Simulation summary

Crystal, Symmetry, Method, Remark, Highest optical phonon frequency at Γ [cm⁻¹], measured
Ag₂Ge₃Te₄, C2/m, r2SCAN+rVV10, has imaginary modes; without LO-TO splitting, 170, -
Cu₃VTe₃S, R3m, r2SCAN, without LO-TO splitting, 420, -
MgZn2P2, P-3m1, r2SCAN, without LO-TO splitting, 302, -
Mn6OF11, Cm, r2SCAN+U, without LO-TO splitting, 588, -
Ba4GeSiS8, Pmc21, r2SCAN+rVV10, without LO-TO splitting, 548, -
BaLa₂MnSe₅, I4/mcm, r2SCAN+rVV10, without LO-TO splitting, 279, -
Na₂MnTe₂, Ibam, r2SCAN+rVV10, without LO-TO splitting, 213, -
zinc tantalate, Imm2, r2SCAN, without LO-TO splitting, 935, -
MnGeOTe, P2₁/m, r2SCAN, has imaginary modes; without LO-TO splitting, 520, -
cubic potassium silicofluoride, -, r2SCAN, without LO-TO splitting, 732, "highest zone-centre phonon = 740 cm⁻¹ (powder, infrared absorption in Nujol mull)"
BaCu₂Ga, R3̄m, r2SCAN, without LO-TO splitting, 216, -
Sc₃In₃ZrSe₈, R3̄m, r2SCAN+rVV10, without LO-TO splitting, 276, -
type-IV clathrate elemental silicon, P6/mmm, r2SCAN, without LO-TO splitting, 507, "Si (diamond, Fd-3m): highest zone-centre phonon = 15.56 THz (Raman spectroscopy)"
BaSi₇P₁₀, P1, r2SCAN, without LO-TO splitting, 521, -
La₄FeGa₃O₁₂, P1̄, r2SCAN+U, without LO-TO splitting, 699, -
CaZn₂, P6₃/mmc, r2SCAN, without LO-TO splitting, 211, -